Calculated properties

## Nb2WMoSe8 [Imm2]
optB88-vdW results
electronic DOS in a window of about ±0.4 eV centered on the Fermi energy: 0.401 states/eV per atom

## Pb2SnTiO6 [Fm-3m], at 3 GPa
PBEsol results
frequency of the lowest Γ-point optical mode (negative values denote imaginary frequencies): -144.5 cm-1
ε_∞ (isotropic average): 7.122

## Ga6PAs5 [P3m1], in the unit cell of Al6PAs5
PBE0 results
calculated lowest direct bandgap: 2.153 eV

## Zn3Hg3SeTe5 [P3m1], +1% isotropic strain within the (0001) plane
PET-OMAD-S (machine-learned potential) results
volume per atom: 30.7 Å³ per atom

## SrRuO3 [I4/mcm], -1.2% biaxial strain in the (001) plane
MACE-MPA-0 (machine-learned potential) results
volume per atom: 12.4 Å³ per atom
experiment: unstrained SrRuO3 (Pnma): volume = 12.08 Å³/atom (diffraction)

## NbTa3N4O4 [Cm], -2% isotropic strain within the (100) plane
HSE06@PBE results
calculated lowest direct bandgap: 3.655 eV

## Ni2AgIn3 [Cmmm]
PET-OMat-S (machine-learned potential) results
isotropic shear modulus μ (Hill approximation): 34.63 GPa
isotropic Young's modulus in the Voigt–Reuss–Hill (VRH) scheme: 91.49 GPa
VRH Poisson's ratio: 0.321
polycrystalline longitudinal sound velocity: 4.014 km/s
polycrystalline transverse sound velocity: 2.061 km/s
θ_D from the mean sound velocity: 256.0 K

## Mo5W [C2/m], +1% isotropic strain within the (100) plane
EAM (force field) results
volume per atom: 15.9 Å³ per atom

## auricupride (AuCu3)
AM05 results
stiffness matrix element C44: 94.26 GPa
VRH Poisson's ratio: 0.344
polycrystalline longitudinal sound velocity: 4.524 km/s
polycrystalline transverse sound velocity: 2.205 km/s
θ_D from the mean sound velocity: 315.8 K
experiment: C44 = 66.3 GPa (single crystal), Debye temperature = 285 K (calorimetric, low-temperature limit)

## WPI, sheet, -1.5% biaxial strain in its plane
r2SCAN results
frequency of the lowest Γ-point optical mode (negative values denote imaginary frequencies): 86.85 cm-1

## HfSnO4 [Pnc2]
AM05 results
heat of formation: -2.57 eV/atom

## AlGaSb2 [Cm]
r2SCAN+rVV10 results
effective mass of electrons: 0.12 m_0

## Ni6GeSi [P4/mmm], -1% [001] uniaxial strain
PET-OMat-S (machine-learned potential) results
total energy per atom referenced to zero strain: 0.629 meV atom⁻¹
uniaxial tensile stress (negative in compression): -1.846 GPa

## MoSSe, free-standing 2D crystal
revPBE results
remark: doubtful
CBM depth below vacuum: 3.70 eV

## LuYSe2F2 [R-3m], -0.8% isotropic strain within the (0001) plane
PBE results
frequency of the lowest Γ-point optical mode (negative values denote imaginary frequencies): 42.99 cm-1
ε_∞ (isotropic average): 5.663

## MnPtAgPb [P-42m]
PBEsol results
electronic DOS in a window of about ±0.4 eV centered on the Fermi energy: 0.440 states/eV per atom
spin polarization around the Fermi energy: -7.48 %
largest on-site spin moment: 3.878 μB
ΔE relative to the F-43m configuration: 15.61 meV atom⁻¹

## rock-salt AgCl [Fm-3m]
PBE+D3 results
isotropic shear modulus μ (Hill approximation): 9.11 GPa
isotropic Young's modulus in the Voigt–Reuss–Hill (VRH) scheme: 25.78 GPa
stiffness matrix element C11: 69.17 GPa
stiffness matrix element C12: 40.81 GPa
stiffness matrix element C44: 6.73 GPa
experiment: shear modulus = 7.1 GPa, Young's modulus = 20 GPa, C11 = 60.1 GPa (NaCl type, single crystal, 298 K), C12 = 36.11 GPa (NaCl type, single crystal, 300 K, adiabatic), C44 = 6.16 GPa (rock-salt, single crystal, 300 K)

## SnZrTe4 [P-3m1], -0.5% isotropic strain within the (0001) plane
r2SCAN+D3(BJ) results
calculated band gap: 0.00 eV

## Na3As (sodium arsenide) [Fm-3m]
PBEsol results
frequency of the lowest Γ-point optical mode (negative values denote imaginary frequencies): 92.28 cm-1

## epsilon-indium monoselenide, -1.6% isotropic strain within the (0001) plane
r2SCAN results
calculated band gap: 1.00 eV
experiment: unstrained InSe (P-6m2): band gap = 1.31 eV (4 K, near-band-edge photoluminescence peak)

## Fe2CoPd [R-3m]
PBEsol results
heat of formation: 0.10 eV/atom

## Ir4Mo2NbTaSi4 [Pm]
PBEsol results
volume per atom: 14.3 Å³ per atom

## MnFe2 [C2/m], -0.75% uniaxial strain along [100]
vdW-DF-cx results
remark: doubtful
net magnetization: 0.00 μB per atom

## Pb4S3Se [Cmmm], +3% isotropic strain within the (001) plane
LDA results
volume per atom: 26.0 Å³ per atom

## Ni8CN [Fm-3m]
MACE-MPA-0 (machine-learned potential) results
heat of formation: 0.10 eV/atom

## NiPtRh2 [P3m1]
LDA results
net magnetization: 0.17 μB per atom

## LaLuScAlO6 [R3]
mBJ results
hole effective mass (harmonic mean over directions): 2.034 m_0

## Ge2Si3 [Cm], -2% isotropic strain within the (010) plane
PBE0@PBE results
calculated band gap: 1.30 eV

## AlGaLi2Ge2 [R3m], sheared by +5.4% between the [11-20] and [0001] axes
PBE results
average nearest-neighbor distance ⟨d_NN⟩: 2.590 angstrom
shortest Al–neighbor distance in the first coordination shell: 2.581 angstrom
longest Al bond length in the first coordination shell: 2.642 angstrom

## AlGaN2 [P3m1], -1.5% isotropic strain within the (11-20) plane
r2SCAN results
hole effective mass (harmonic mean over directions): 0.736 m_0
total energy per atom referenced to zero strain: 6.835 meV atom⁻¹
mean in-plane normal stress in the tension-positive convention: -6.484 GPa

## zinc-blende gallium nitride [F-43m]
HSEsol results
calculated band gap: 3.00 eV
experiment: band gap = 3.28 eV (zinc blende, direct)

## Nb2ZrN3 [P-3m1]
MACE-MPA-0 (machine-learned potential) results
heat of formation: -1.21 eV/atom